{"compound": "BaMgF4", "space_group": "Cmc2_1", "experimental value": "a = 4.129, b = 14.513, c = 5.818 Å (295 K, powder X-ray diffraction, on the paper's own axes)", "method": "revPBE", "lattice constant a [Å]": 4.187, "lattice constant b [Å]": 15.260, "lattice constant c [Å]": 5.992}
{"compound": "Bi4O3(BO3)2", "space_group": "P21/c", "method": "HSE06 hybrid DFT", "lattice constant a [Å]": 11.167, "lattice constant b [Å]": 6.672, "lattice constant c [Å]": 11.110, "cell angle β [degrees]": 90.67}
{"compound": "RbSc(SeO3)2", "space_group": "P63mc", "experimental value": "a = 5.593, c = 12.233 Å (298 K, diffraction)", "method": "r2SCAN meta-GGA", "lattice constant a [Å]": 5.622, "lattice constant c [Å]": 12.263}
{"compound": "pyrite-type RhSe2", "space_group": "Pa-3", "experimental value": "a = 6.002 Å (pyrite, 66.7 at.% Se, X-ray powder diffraction)", "method": "AM05", "lattice constant a [Å]": 5.984}
{"compound": "B1 RbI", "experimental value": "a = 7.33 Å (rock salt, 298 K)", "method": "r2SCANh", "lattice constant a [Å]": 7.400}
{"compound": "MnSn2", "space_group": "I4/mcm", "experimental value": "a = 6.644, c = 5.421 Å (157 K, diffraction)", "method": "revPBE+D3", "lattice constant a [Å]": 6.519, "lattice constant c [Å]": 5.321}
{"compound": "CsSc(SeO3)2", "space_group": "Pnma", "experimental value": "a = 17.48, b = 5.604, c = 6.992 Å (298 K, diffraction, on the paper's own axes)", "method": "r2SCANh", "lattice constant a [Å]": 17.589, "lattice constant b [Å]": 5.617, "lattice constant c [Å]": 7.013}
{"compound": "MnP-type PtGe", "space_group": "Pnma", "experimental value": "a = 5.732, b = 3.701, c = 6.088 Å (diffraction, on the paper's own axes)", "method": "PBE+D3", "lattice constant a [Å]": 5.765, "lattice constant b [Å]": 3.706, "lattice constant c [Å]": 6.098}
{"compound": "Ti2GaN", "space_group": "P63/mmc", "experimental value": "a = 3 Å (hexagonal)", "method": "revTPSS", "lattice constant a [Å]": 2.985, "lattice constant c [Å]": 13.256}
{"compound": "cubic CaZrO3", "experimental value": "a = 4.02 Å (diffraction)", "method": "LAK", "lattice constant a [Å]": 4.138}
{"compound": "tetragonal TlInTe2", "experimental value": "a = 8.48, c = 7.189 Å (tetragonal TlSe-type (B37), powder, X-ray diffraction)", "method": "optB88-vdW", "lattice constant a [Å]": 8.608, "lattice constant c [Å]": 7.300}
{"compound": "CuSe3Br", "space_group": "Pmna", "experimental value": "a = 14.363, b = 4.488, c = 7.696 Å (diffraction, on the paper's own axes)", "method": "vdW-DF2", "lattice constant a [Å]": 15.025, "lattice constant b [Å]": 4.962, "lattice constant c [Å]": 7.865}